HfN (hafnium(III) nitride), (112̄0) surface slab, thickness ≈ 8 Å, Ti substituted for the outermost Hf by DFT (PBEsol) => electron work function 3.42 eV
(010)-oriented triclinic Pb₂Mg₂Se₃Te surface (P1, triclinic), thickness t = 10.4 Å by HISS+SOC (remark: doubtful: the cell's symmetry or starting geometry may have kept it from a lower structure) => theoretical minimum vertical band gap 1.225 eV
rhombohedral AlScN₂ (R3m, rhombohedral), sulfur substitutional on nitrogen (SN) (next to 4 Sc), substituted fraction x = 1/16 by DFT (PBEsol) => net spin magnetic moment per cell 1 μB, maximum site-projected spin moment 0.101 μB
NdCuGa3 (I4mm) by DFT (PBEsol) => electronic DOS in a window of about ±0.2 eV centered on the Fermi energy 1.232 states/eV per atom, spin polarization P close to the Fermi level 74.35 %, maximum site-projected spin moment 3.056 μB; vs experimental value: ordered moment = 2.33 μB (single crystal, for Nd, 0.3 K, single-crystal neutron diffraction)
(112̄0)-oriented rhombohedral Co₄Ir₃ surface (R3̄m, rhombohedral), thickness t = 5.2 Å by DFT (PBEsol) => electronic DOS in a window of about ±0.2 eV centered on the Fermi energy 1.394 states/eV per atom, spin polarization P close to the Fermi level -20.31 %, maximum site-projected spin moment 1.896 μB
tetragonal GaBiO₂S (P4mm, tetragonal), arsenic substitutional on sulfur (AsS), substituted fraction x = 1/6 by DFT (r2SCAN) => a-axis lattice constant 3.787 Å, c 5.723 Å, avg. dopant–NN distance 2.348 Å, relative change in mean atomic volume 1.396 %
K6O2Se (P-31m) by MACE-MPA-0 (machine-learned potential) => B0 14 GPa
(100)-oriented orthorhombic KGeNO surface (Pca2₁, orthorhombic), thickness t = 5.7 Å by DFT (PBEsol) => E_vac − E_CBM 2.06 eV
(100)-oriented tetragonal NiCaSb₂ surface (P4/nmm, tetragonal), thickness t = 10.8 Å by DFT (r2SCAN) => electron work function 4.20 eV
(001)-oriented orthorhombic PtPu surface (Cmcm, orthorhombic), thickness t = 4.2 Å by DFT (LDA) => electronic DOS in a window of about ±0.2 eV centered on the Fermi energy 5.179 states/eV per atom, spin polarization P close to the Fermi level 90.01 %
orthorhombic B₅P₂AsSb₂ (Imm2, orthorhombic) by DFT (PBEsol) => enthalpy of formation 0.07 eV per atom
(110)-oriented tetragonal FeMo₄Nb₅ surface (P4/mmm, tetragonal), thickness t = 9.0 Å by DFT (r2SCAN) (remark: doubtful) => electron work function 4.48 eV